With PET-OMat-S (machine-learned potential), we obtain for Zr6CN5 (P-3m1, no. 164) a bulk elastic modulus of 233 GPa. Calculations on MgCdZnSe3 (P1, no. 1) with DFT (r2SCAN) yield a cell volume per atom of 25.8 Å³ per atom. With PBEsol+DMFT, we obtain for Zr3IrZnNiAl3 (P-6, no. 174) a theoretical band gap E_g of 0.00 eV. Calculations on SiC (P42/mnm) with MACE-MPA-0 (machine-learned potential) yield a cell volume per atom of 11.0 Å³ per atom. Experimentally, SiC (R3m) has a volume of 10.36 Å³/atom (diffraction). Calculations on Ba2LaTaO6 (R-3, no. 148) (+1.2% (10-10) biaxial strain) with hybrid DFT (HSE06) yield a lowest ω_opt(Γ) (< 0 if imaginary) of 61.50 cm⁻¹. Calculations on BeZn4S3Te2 (R3m, no. 160) with DFT (r2SCAN) yield an E_form of -0.71 eV atom⁻¹. Calculations on Sr2RuGaN (P4/mmm) with SevenNet-l3i5 (machine-learned potential) yield a bulk elastic modulus of 48 GPa. Calculations on MnPt7 (I4/mmm, no. 139) with DFT (r2SCAN) yield a DOS within ~0.4 eV of E_F of 0.999 states/eV per atom and a maximum local spin moment of 4.273 Bohr magnetons.